At the r²SCAN level, Ag3PO4 in P-43n (+1.6% uniaxial strain along [001]) shows a threshold energy for strong absorption (10 per micrometer) of 4.108 eV, a R at 589 nm of 12.56 %, an index of refraction n for 589 nm light of 2.096, an Im(ñ) at 589 nm of 0.058, an index of refraction n for 193 nm light of 2.016 and an Im(ñ) at 193 nm of 0.955. In the lab, unstrained Ag3PO4 (cubic H2_1, P-43n) shows a refractive index of 1.975 (at 589 nm). At the HSE level, stannite-type Cu<sub>2</sub>HgGeS<sub>4</sub> (-1% (100) biaxial strain) shows a computed E<sub>g</sub> (direct) of 1.155 eV, an E<sub>strain</sub> of 1.025 meV atom⁻¹ and a ⟨σ<sub>∥</sub>⟩ (tension positive) of -0.809 GPa. When unstrained Cu2HgGeS4 (high-temperature orthorhombic, Pmn21) is measured, the band gap is 1.6 eV. According to vdW-DF3-opt1, β-InSe in P6<sub>3</sub>/mmc has a computed E<sub>g</sub> (direct) of 0.410 eV. In the lab, it shows a band gap of 1.34 eV (as the energy of the lowest free exciton, at 17 K, by optical absorption, on a single crystal). At the HSE level, SrPdAl<sub>2</sub> in P2<sub>1</sub>/m shows a formation energy from the elements of -0.7 eV atom⁻¹. At the WC level, WNb in Cmm2 shows a mean density of states in a window of roughly ±0.2 eV centred on E<sub>F</sub> of 0.665 states/eV per atom. At the HSE level, Cs<sub>2</sub>PbF<sub>2</sub>Br<sub>2</sub>Cl<sub>2</sub> in Fmmm shows a formation energy from the elements of -1.7 eV atom⁻¹. At the PBEsol+DMFT level, Co in Fm-3m shows a largest screened d-shell local moment in the paramagnetic phase of 0.615 μB, a largest instantaneous d-shell magnetic moment of 1.577 μB and a m*/m<sub>band</sub> of 1.984. At the r2SCAN+rVV10 level, TiPtTe<sub>4</sub> in P2/m (pressurized to 6 GPa) shows a computed band gap E<sub>g</sub> of 0.0 eV. At the AK13 level, ordered Ba<sub>0.5</sub>Sr<sub>0.5</sub>Ca<sub>2</sub>PAs in I4mm shows a relative permittivity ε<sub>r</sub> (electronic contribution, averaged over directions) of 5.106 and a mean long-wavelength refractive index of 2.260. According to HSE, Fr<sub>2</sub>NiF<sub>6</sub> in Fm-3m (+1.5% biaxial (001) strain at constant perpendicular cell length) (remark: doubtful) has a harmonic mean of the directional hole effective masses of 2.947 m₀. At the r²SCAN level, Cr<sub>5</sub>Ru<sub>3</sub> in Cmmm (using the Cr<sub>5</sub>Fe<sub>3</sub> cell parameters) shows a Debye temperature Θ<sub>D</sub> from the average sound velocity of 472.9 K. At the optB88-vdW level, Mn6CAs2 in P-31m (at 10 GPa) shows a mean density of states in a window of roughly ±0.2 eV centred on E<sub>F</sub> of 1.197 states/eV per atom, a degree of spin polarisation around E<sub>F</sub> of 1.84 % and a largest local magnetic moment (spin contribution) of 0.179 μB. At the LDA level, ordered Mg<sub>3</sub>PdAl<sub>0.5</sub>Ga<sub>0.5</sub> in Pmm2 (uniaxial strain ε = -0.5% along [010]) shows a mean density of states in a window of roughly ±0.2 eV centred on E<sub>F</sub> of 0.366 states/eV per atom. According to MVS, Sc<sub>2</sub>FeAlC in P4/mmm (pressurized to 6 GPa) has a mean density of states in a window of roughly ±0.2 eV centred on E<sub>F</sub> of 0.479 states/eV per atom. At the r²SCAN level, RbBe<sub>4</sub>P<sub>3</sub> in R-3m shows a computed band gap E<sub>g</sub> of 1.0 eV. According to GGA-PBEsol, Ba<sub>2</sub>TlPCl<sub>2</sub> in P-6m2 (+4.5% biaxial (0001) strain at constant perpendicular cell length) (remark: doubtful) has a harmonic mean of the directional hole effective masses of 5.897 m₀. According to r²SCAN, Sr<sub>2</sub>Pt<sub>4</sub>AgSb<sub>3</sub> in P-4m2 (uniaxial strain ε = -3% along [001]) has a computed band gap E<sub>g</sub> of 0.0 eV. According to GGA-PBEsol, B4P3As in Amm2 has a shear sound speed (polycrystalline) of 6.486 km/s and a Debye temperature Θ<sub>D</sub> from the average sound velocity of 924.2 K. According to HSE12s, Ga<sub>5</sub>Te<sub>6</sub> in C2/m has a volume of 26 Å³/atom. At the HSE level, Ba3FeSn2O9 in P-3m1 (at 2.5 GPa) shows a largest local magnetic moment (spin contribution) of 3.803 μB. According to LDA, rock-salt GaTe in Fm-3m (+1.5% uniaxial strain along [001], other dimensions held) has a mean density of states in a window of roughly ±0.2 eV centred on E<sub>F</sub> of 0.389 states/eV per atom, a mean magnitude of the group velocity on the Fermi surface of 11.64 10⁵ m/s, an E<sub>strain</sub> of 1.460 meV atom⁻¹ and a uniaxial stress (tension positive) of 1.385 GPa. At the r²SCAN level, CaLaY<sub>2</sub>Te<sub>4</sub> in Imma (Imma site ordering, fraction of unlike pairs = 62%) shows a ρ of 5.755 g cm⁻³, a mean NN distance of 3.142 Å, a lattice parameter along the a axis of 8.889 Å, a lattice parameter b of 12.61 Å and a length of lattice vector c of 8.930 Å. According to r²SCAN, PbZn<sub>3</sub>S<sub>2</sub>Se<sub>2</sub> in Cmm2 has a volume of 24 Å³/atom. According to EAM (force field), TiTa<sub>2</sub>Mo<sub>5</sub> in I4/mmm (remark: without LO-TO splitting) has a highest phonon wavenumber at q = 0 (without LO–TO splitting) of 297 cm-1.